Ge3Ga2Se3Te3 (space group R3m)
functional: HSE
DOS near E_F (about ±0.4 eV): 0.167 states/eV per atom

N-Nb2O5 (space group C2/m), under biaxial strain of -1% in the (001) plane
functional: GGA-PBEsol
electron band mass: 0.66 m_0
experiment: Nb2O5 (α): electron mass 4 m_e (oxygen-deficient, n-type, Seebeck effect)

AuPt2Ni2Sc (space group Imm2), under biaxial strain of +0.8% in the (001) plane
functional: HSE
cell volume per atom: 15.0 Å³ per atom

CaCu5-type Co5La
functional: GGA-PBEsol
net magnetization: 1.11 Bohr magnetons per atom
experiment: saturation moment per atom 1.18 μB (CaCu5 type)

Ti2WSiC4 (space group P3m1)
functional: GGA-PBEsol
DOS near E_F (about ±0.2 eV): 0.328 states/eV per atom

Fe6InGe (space group P4/mmm), +4.5% shear strain between [110] and [001]
functional: GGA-PBEsol
net magnetization: 1.68 Bohr magnetons per atom

AuBa2O2Br (space group R-3m)
functional: GGA-PBEsol
cell volume per atom: 26.6 Å³ per atom

OsCsBr6 (space group R-3m), pressure: 1 GPa
functional: BLYP
cell volume per atom: 37.4 Å³ per atom

Ni7Co2Fe3 (space group C2)
functional: GGA-PBEsol
a-axis length: 8.507 Å
unit-cell parameter b: 4.945 Å
c-axis lattice parameter: 6.035 Å
ρ: 9.107 g cm⁻³
mean nearest-neighbour (NN) spacing: 2.449 Å
angle β between the conventional lattice vectors a and c: 90.50 deg

Ti3Te4 (space group R-3), -1% biaxial strain in the (0001) plane
functional: PBEsol+DMFT
long-time d-shell moment in the paramagnet (maximum over sites): 0.286 μB
largest instantaneous d-shell magnetic moment: 1.625 μB
quasiparticle mass enhancement: 1.281

MoCaBa2O6 (space group C2/m)
functional: HSE
ΔH_f: -2.77 eV/atom

MgCd3Te4 (space group I-42m), -1.5% biaxial strain in the (110) plane
functional: PET-OMat-S (machine-learned potential)
energy relative to the unstrained structure: 2.778 meV per atom
average in-plane stress (tensile positive): -0.852 GPa

ZrCrSb (space group Pnma), +0.8% uniaxial strain along [010]
functional: r2SCAN+rVV10
maximum local spin moment: 3.406 μB
energy relative to the unstrained structure: 0.452 meV per atom
tension-positive uniaxial stress: 0.940 GPa

Cu3Sr2O5 (space group Cmmm), under uniaxial strain of -1.6% in the [100] direction
functional: SevenNet-0 (machine-learned potential)
energy relative to the unstrained structure: 1.849 meV per atom
tension-positive uniaxial stress: -2.755 GPa

Ti3Mo5 (space group Imm2)
functional: r²SCAN
calculated electronic band gap: 0.00 eV

C2H6Hg (space group P21/c), pressure: 0.5 GPa
functional: r2SCAN+rVV10
remark: doubtful
hole conductivity effective mass (directional harmonic mean): 2.420 m_0

XeF2 (space group I4/mmm), -1.5% uniaxial strain along [001]
functional: HSE06+D3
calculated electronic band gap: 4.77 eV

zinc blende MgS
functional: HSE
calculated direct gap E_g,dir: 4.524 eV

L12-ordered CuAu3, under biaxial strain of -2% in the (111) plane
functional: PET-MAD-S 1.6 (machine-learned potential)
cell volume per atom: 16.0 Å³ per atom
experiment: unstrained CuAu3 (Pm-3m): volume 15.58 Å³/atom (diffraction)

GaCo2Fe (space group P4/mmm)
functional: LDA
net magnetization: 1.18 Bohr magnetons per atom
experiment: GaCo2Fe (Fm-3m): saturation moment per atom 1.29 μB

Nb2AlC MAX phase (space group P63/mmc)
functional: r²SCAN
a-axis length: 3.102 Å
c-axis lattice parameter: 13.94 Å
ρ: 6.427 g cm⁻³
mean nearest-neighbour (NN) spacing: 2.354 Å
experiment: a = 3.1, c = 13.8 Å (MAX phase), density 6.34 g/cm³ (polycrystal)

LaMnGe (space group P4/nmm), -2% uniaxial strain along [001]
functional: BEEF-vdW
net magnetization: 0.62 Bohr magnetons per atom

Sn2Pb5S7 (space group Immm)
functional: LDA
remark: doubtful: it includes the strain energy of another functional's geometry
ΔH_f: -0.72 eV/atom

SnZn2As3 (space group Cm)
functional: GGA-PBEsol
remark: doubtful: it relaxed to a cell whose proportions differ from the given one's by over 8%
cell volume per atom: 23.9 Å³ per atom